Calculated properties

Task: estimate the DFT (LDA) result for AuCu3-type LaPb3.
Answer: volume 28 Å³/atom
When it is measured, the volume is 29.52 Å³/atom (diffraction).

Q: What does PBE+D3(BJ) give for SnCuO2 in No. 99?
A: The volume is 16 Å³/atom.

Task: estimate the rev-vdW-DF2 result for B2NP in P3m1.
Answer: volume 9 Å³/atom

Q: What does MACE-MPA-0 (machine-learned potential) give for Ba2SrHfTi2O9 in No. 65?
A: The volume is 13 Å³/atom.

Task: estimate the PBE+D3(BJ) result for TiSnSe4 in No. 10.
Answer: volume 23 Å³/atom

Task: estimate the DFT-PBEsol result for Ba2PCl in No. 166.
Answer: volume 34 Å³/atom
Experiment gives it a volume of 35.15 Å³/atom (diffraction).

Task: estimate the PET-OMat-S (machine-learned potential) result for Na6ZnS4 in No. 186.
Answer: volume 22 Å³/atom

Task: estimate the DFT-r2SCAN result for Ti3InN in Pm-3m.
Answer: volume 15 Å³/atom

Task: estimate the rSCAN result for fcc In.
Answer: volume 26 Å³/atom
In the lab, In (I4/mmm) shows a volume of 26.02 Å³/atom (diffraction).

Q: What does SevenNet-l3i5 (machine-learned potential) give for In2PSb in R-3m?
A: The volume is 25 Å³/atom.

Q: What does DFT-PBE give for CdZnTe2 in P3m1?
A: The volume is 33 Å³/atom.

Task: estimate the DFT-PBEsol result for In3GaAs2P2 in No. 38.
Answer: volume 25 Å³/atom

Q: What does PET-OMAD-S (machine-learned potential) give for PtPdZn2 in Cmcm?
A: The volume is 14 Å³/atom.

Task: estimate the DFT-PBEsol result for TiNiGe2 in Pmn21.
Answer: volume 14 Å³/atom

Q: What does PET-MAD-S 1.6 (machine-learned potential) give for TiSi in No. 65?
A: The volume is 15 Å³/atom.

Q: What does PET-OMat-S+D3(BJ) (machine-learned potential) give for AlGaTeSe in No. 156?
A: The volume is 27 Å³/atom.

Q: What does DFT-PBE give for HgZnSSe in P3m1?
A: The volume is 25 Å³/atom.

Task: estimate the rigid-ion Morse (force field) result for SiO2 in No. 33 (remark: doubtful).
Answer: volume 15 Å³/atom
Measurements on SiO2 (P3221) find a volume of 12.56 Å³/atom (diffraction).

Task: estimate the MACE-MPA-0+D3(BJ) (machine-learned potential) result for BaPSe3 in No. 14.
Answer: volume 29 Å³/atom
Experimentally, it has a volume of 28.68 Å³/atom (diffraction).

Q: What does DFT-PBEsol give for WSi3C4 in P-43m?
A: The volume is 11 Å³/atom.

Task: estimate the DFT (LDA) result for InGaAl2O6 in No. 8.
Answer: volume 11 Å³/atom

Task: estimate the GFN1-xTB (tight binding) result for InGa4As2P3 in No. 1.
Answer: volume 23 Å³/atom

Q: What does DFT-PBEsol give for In2Al3As5 in C2 (remark: doubtful)?
A: The volume is 25 Å³/atom.

Task: estimate the DFT-PBE result for alpha-quartz GeO2 in No. 154.
Answer: volume 14 Å³/atom
As measured, it has a volume of 13.53 Å³/atom (diffraction).

Task: estimate the PET-OMat-S (machine-learned potential) result for NiTeSe in No. 156.
Answer: volume 20 Å³/atom

Task: estimate the SevenNet-0 (machine-learned potential) result for CoAuSi2 in No. 31 (remark: doubtful: it relaxed to a cell whose proportions differ from the given one's by over 8%).
Answer: volume 14 Å³/atom

Task: estimate the DFT-PBEsol result for Mg8TeS3Se4 in No. 166.
Answer: volume 20 Å³/atom

Q: What does DFT-PBEsol give for L10 NiFe in No. 123?
A: The volume is 11 Å³/atom.
In experiments on NiFe (P4/mmm), the volume is 11.49 Å³/atom (diffraction).

Q: What does DFT-PBEsol give for La8SnPb5 in I-4?
A: The volume is 33 Å³/atom.

Task: estimate the MACE-MPA-0 (machine-learned potential) result for PdIr3Si4 in Pm.
Answer: volume 15 Å³/atom

Task: estimate the DFT-r2SCAN result for AlInN2 in P-4m2.
Answer: volume 13 Å³/atom

Q: What does DFT-PBE give for zinc blende CdTe?
A: The volume is 36 Å³/atom.
When CdTe (F-43m) is measured, the volume is 34.01 Å³/atom (diffraction).